crystal & symmetry & system & theory & remark & result & measured \\
\hline
CuAuSn & No. 139 & - & PET-OMat-S (machine-learned potential) & - & volume 19 Å³ per atom & - \\
ordered Hf$_{0.4}$Ti$_{0.6}$N & No. 71 & Se substituting for N (next to 6 Ti), 10% Se & DFT-r2SCAN & - & density of states within about 0.4 eV of the Fermi level 0.379 states/eV per atom & - \\
MoSi2-type Zr2Pd & I4/mmm & (100) surface, 8.3 Å film & DFT-PBEsol & - & work function 3.7 eV & - \\
chalcopyrite NaPN2 & I-42d & (110) surface, 10.5 Å film & PET-OMat-S (machine-learned potential) & - & surface energy 1.4 J/m² & - \\
antimony & - & slab cut parallel to the (0001) plane, about 11 Å thick & PBE+D3(BJ) & doubtful & density of states within about 0.2 eV of the Fermi level 0.065 states/eV per atom & - \\
BaSeS$_3$ & No. 11 & (001) surface, 20.4 Å film & DFT-PBEsol & - & ionization potential 4.9 eV & - \\
Ti$_5$NbN$_6$ & No. 12 & (100) surface, 13.5 Å film & optB88-vdW & doubtful: it includes the strain energy of another functional's geometry & surface energy 3.0 J/m² & - \\
nitratine (sodium nitrate) & - & Cl substituting for O, 16.7% Cl & SCAN & doubtful & net spin moment of the cell 0.429 μB; largest spin moment on one atom 0.115 μB & - \\
TaS2 & R-3m & sheet, 5 layers & PBE+D3(BJ) & - & mean distance to the nearest neighbour 2.466 Å; height between the outermost atoms 26.49 Å; mean spacing of the layers 5.850 Å & - \\
CdCuS$_2$ & No. 156 & (11$\bar{2}$0) surface, 5.7 Å film & DFT-PBEsol & - & surface energy 0.5 J/m² & - \\
tin(IV) sulfide & - & neutral antisite S on the Sn sublattice in a sheet, 36-atom cell, Sn-rich & PET-OMat-S (machine-learned potential) & - & formation energy 3.6 eV & - \\
TaNbC2 & P4/mmm & - & PET-OMat-S (machine-learned potential) & - & volume 11 Å³ per atom & - \\
scandium aluminate & No. 161 & (11$\bar{2}$0) surface, 5.1 Å film & DFT-PBE & - & calculated band gap 3.8 eV & - \\
TaVO$_5$ & No. 1 & - & PET-OMAD-S (machine-learned potential) & - & volume 13 Å³ per atom & TaVO5 (Pnma): volume = 16.19 Å³/atom (diffraction) \\
Y$_2$TaNbO$_8$ & No. 5 & neutral vacant Y site (site 2 of 2), 24-atom cell & TPSS & - & net spin moment of the cell 2.999 μB; largest spin moment on one atom 0.542 μB & - \\
rutile-type ruthenium(IV) oxide & - & - & DFT-PBEsol & - & lattice constant a 4.466 Å; lattice constant c 3.094 Å & a = 4.51, c = 3.11 Å (tetragonal) \\
CaMg$_2$P$_2$O$_8$ & No. 160 & - & DFT-PBE & doubtful & hole mass (harmonic mean over directions) 2.610 m_e & - \\
In$_4$GaAlP$_6$ & No. 1 & Mg substituting for In (site 1 of 4), 1 in 16 & DFT-PBEsol & - & lattice constant a 4.038 Å; lattice constant b 8.078 Å; lattice constant c 9.104 Å; mean distance from the doped site to its 4 nearest neighbours 2.500 Å; change in volume per atom -0.252 % & - \\
cubic Laves phase SrPd$_2$ & No. 227 & neutral vacant Pd site, 24-atom cell, Pd-rich & PET-MAD-S 1.6 (machine-learned potential) & - & formation energy 1.8 eV & - \\
TeSe & No. 5 & (100) surface, 16.7 Å film & DFT-PBE & - & surface energy 0.4 J/m² & - \\
InAlAs2 & Cm & - & PET-OMAD-S (machine-learned potential) & - & formation energy -0.3 eV per atom & - \\
ordered Ta$_{0.5}$Nb$_{0.5}$Ru$_3$ & No. 123 & neutral vacant Ta site, 32-atom cell, from the pure elements & MS2 & doubtful: it includes the strain energy of another functional's geometry & formation energy 5.0 eV & - \\
AlGa$_4$P$_4$Sb & No. 8 & - & PET-MAD-S 1.6 (machine-learned potential) & - & bulk modulus 71 GPa & - \\
Ge$_{11}$Si & No. 1 & neutral vacant Ge site (site 3 of 11), 24-atom cell, Si-rich & PET-MAD-S 1.6 (machine-learned potential) & - & formation energy 3.1 eV & - \\
AgBiPI & No. 160 & - & MACE-MPA-0 (machine-learned potential) & - & lowest optical phonon at the zone centre (negative if imaginary) 23.08 cm⁻¹ & - \\
alpha-cristobalite silicon dioxide & - & neutral vacant O site, 24-atom cell & WC & - & calculated widest gap near the Fermi level 5.941 eV; calculated gap between filled and empty levels 5.941 eV & undoped SiO2 (amorphous, fused silica): band gap = 9.0 eV (298 K) \\
demicheleite-(Br) (bismuth sulfide bromide) & - & - & PBE+D4 & doubtful: it includes the strain energy of another functional's geometry & formation energy -0.8 eV per atom & formation enthalpy = -168 kJ/mol (give or take 0.02, at 298 K, from decomposition pressures) \\
Cd$_2$PCl & No. 156 & 2D sheet, 1 layer & PBEsol+D3 & doubtful: the gap is so narrow that the bands may be crossed or inverted & calculated smallest direct gap 0.039 eV & - \\
2H-Si$_{0.5}$Ge$_{0.5}$ & - & (11$\bar{2}$0) surface, 5.9 Å film, hydrogen-capped & DFT-PBE & - & electron affinity 2.9 eV & - \\
Hf$_5$ZrGa$_2$N$_2$ & No. 8 & - & PET-MAD-S 1.6 (machine-learned potential) & - & shear modulus (Hill average) 86.62 GPa; Young's modulus (Hill average) 212.3 GPa; highest zone-centre vibration of the computed cell 521.0 cm⁻¹ & - \\
gallium(II) telluride & - & neutral vacant Te site in a sheet, under +2.4% of biaxial strain in its plane, 36-atom cell, Te-rich & DFT-PBE & - & formation energy 2.7 eV & - \\
YCd$_4$SbS$_2$O$_2$ & No. 123 & - & DFT-PBE & - & formation energy -0.8 eV per atom & - \\